Calculated properties

We ran LDA on SnBr2 in Pnma (-3% uniaxial strain along [001]) (remark: doubtful) and found that its hole effective mass (harmonic mean over directions) is 0.565 m_0.
When tetragonal Bi in I4/mmm is calculated with optB88-vdW (remark: doubtful), the calculated energy band gap is 0.00 eV. Experimentally, Bi (phase not stated) has a band gap of 0.8 eV (monolayer, planar honeycomb bonded to SiC(0001), topologically nontrivial gap).
When trigonal Mg4Hg2S5Se in P3m1 is calculated with PET-OMat-S (machine-learned potential), the Hill-averaged shear modulus G_H is 16.80 GPa, the polycrystalline Young's modulus (Hill) is 45.39 GPa, the elastic tensor component C11 is 74.96 GPa, the elastic tensor component C12 is 42.88 GPa, the elastic tensor component C13 is 36.51 GPa and the elastic tensor component C33 is 76.07 GPa.
When epsilon-Co3N (-1.6% isotropic strain within the (10-10) plane) is calculated with SevenNet-l3i5 (machine-learned potential), the mean atomic volume is 9.8 Å³ per atom.
We ran PET-OMat-S (machine-learned potential) on monoclinic Y3GaSe2 in C2/c and found that its Hill-averaged shear modulus G_H is 36.14 GPa, its polycrystalline Young's modulus (Hill) is 90.89 GPa, its maximum zone-centre vibrational frequency of the computational cell is 189.7 1/cm, its energy relative to the Immm ordering is 6.804 meV per atom, its Poisson's ratio (Voigt–Reuss–Hill average) is 0.258 and its polycrystalline longitudinal sound velocity is 4.476 km/s.
We ran optB88-vdW on rhombohedral Pb4CdSe3Te2 in R-3m and found that its hole effective mass (harmonic mean over directions) is 0.249 m_0.
We ran HSE06+BSE on orthorhombic CuC2N3 in Cmcm (+3.6% shear deformation between [001] and [100]) and found that its binding energy E_b of the lowest-energy direct exciton is 0.500 eV, its power reflection coefficient at 589 nm is 17.36 % and its RI at 589 nm is 2.429.
When orthorhombic Pd5Cu in Cmmm is calculated with r2SCAN, the lattice parameter a is 3.866 Å, the length of lattice vector b is 11.64 Å, the c lattice constant is 3.854 Å, the crystallographic density D_x is 11.41 g/cm3, the average nearest-neighbor distance ⟨d_NN⟩ is 2.705 Å and the minimum distance from Cu to its nearest neighbors is 2.704 Å.
When tetragonal Ti3NbRu2 in P4/mmm is calculated with PET-OMat-S (machine-learned potential), the Hill-averaged shear modulus G_H is 74.25 GPa, the polycrystalline Young's modulus (Hill) is 195.0 GPa, the elastic tensor component C11 is 304.9 GPa, the elastic tensor component C12 is 128.9 GPa, the elastic tensor component C13 is 115.7 GPa and the elastic tensor component C33 is 244.3 GPa.
When orthorhombic Li3TaO4 in Pmn21 (external pressure of 2.5 GPa) is calculated with HSE06, the calculated energy band gap is 5.50 eV. In the lab, Li3TaO4 (alloy, Fm-3m) at ambient pressure shows a band gap of 4.65 eV.
When tetragonal LaCr2Si2 in I4/mmm ([110] axis strained uniaxially by +1.6%) is calculated with PBEsol, the mean atomic volume is 17.4 Å³ per atom.
We ran PET-OMat-S (machine-learned potential) on orthorhombic ZrZnSnAl in Pmmm (remark: without LO-TO splitting) and found that its ω_max(Γ) is 283 1/cm.
We ran PBEsol on tetragonal Rh4Ru5 in I4/mmm and found that its electronic density of states near the Fermi level (within about 0.2 eV) is 0.982 states/eV per atom.
When cubic ScCu4Cd in F-43m is calculated with r2SCAN, the B_0 is 125 GPa.
When NaSc2NbO6 in R3 is calculated with TASK, the conduction-band effective mass is 2.86 m_0.
When CsCl-type TiRu (+2.25% shear deformation between [110] and [001]) is calculated with PBEsol, the power reflection coefficient at 589 nm is 59.02 %, the RI at 589 nm is 5.071, the extinction coefficient κ (λ = 589 nm) is 3.555, the RI at 193 nm is 0.866 and the extinction coefficient κ (λ = 193 nm) is 2.646.